DFT results

PBEsol+U gives kotoite-type Mn3(BO3)2 an electronic permittivity of 3.66, an ionic permittivity of 7.05, a refractive index of 1.91, a birefringence of 0.034, a reflectance below the gap of 0.098 and an electronic polarisability of 12.9 Å³ per formula unit. In experiments on it, the refractive index is 1.792 (at 589 nm, least principal value). DFT-r2SCAN gives SrHf2F11 (space group Ibam) (remark: has imaginary modes; may be too low, without LO-TO splitting) a highest phonon frequency of 612 cm-1.